Q: What does SevenNet-0 (machine-learned potential) give for ScTaC2 (R-3m, rhombohedral)?
A: The G_VRH is 122.1 GPa, the Young's modulus E in the Hill approximation is 313.5 GPa, the elastic stiffness coefficient c11 is 394.5 GPa, the elastic stiffness coefficient c12 is 154.3 GPa, the elastic stiffness coefficient c13 is 178.6 GPa and the elastic stiffness coefficient c33 is 368.2 GPa.

Q: What does WC give for HgTe (F-43m)?
A: The G_VRH is 13.74 GPa, the Young's modulus E in the Hill approximation is 37.17 GPa, the elastic stiffness coefficient c11 is 52.16 GPa, the elastic stiffness coefficient c12 is 36.85 GPa, the elastic stiffness coefficient c44 is 20.33 GPa and the VRH Poisson's ratio is 0.352.
When it is measured, the shear modulus is 14.7 GPa, the Young's modulus is 39.4 GPa (290 K, Hill average from single-crystal stiffnesses), the C11 is 54.8 GPa (zincblende, 290 K), the C12 is 38.1 GPa (zincblende, 290 K), the C44 is 20.4 GPa (single crystal, 290 K) and the Poisson's ratio is 0.35 (290 K, Hill average from single-crystal stiffnesses).